[r2SCAN+rVV10] CoSn4 (I4_1/acd), (001) surface plane, thickness t = 5.8 Å: work function φ = 4.22 eV
[HSE] Cd3Zn2S5 (Imm2), (100) surface plane, thickness t = 4.0 Å: surface energy σ = 0.32 J m⁻²
[r²SCAN] Ba2SiGeN4 (I-4): calculated bandgap energy = 2.79 eV
[HSE] Mg5Pt6Al (Immm), neutral point defect Pt_Mg (site 2 of 3), 24 atoms/cell: density of states within about 0.4 eV of the Fermi energy = 0.194 states/eV per atom
[r2SCAN+D3(BJ)] AuTe2Cl (P1): volume per atom = 28.2 Å^3/atom [expt.: AuTe2Cl (Cmcm): volume 26.16 Å³/atom (diffraction)]
[r²SCAN] Ti4SnTe8 (R-3m), neutral N interstitial, 26-atom cell (remark: doubtful: the moment doesn't fit the electron count, so bands are partly filled on this k-mesh): total spin magnetic moment of the cell = 0.766 μ_B, highest spin moment of any atom = 0.567 μ_B
[r²SCAN] CuAl6 (I4/mmm), (101) surface plane, thickness t = 8.4 Å: calculated bandgap energy = 0.00 eV
[N12] MgHg2S3 (Cmc2_1) (remark: doubtful): average high-frequency dielectric constant = 6.534, long-wavelength index of refraction (isotropic average) = 2.556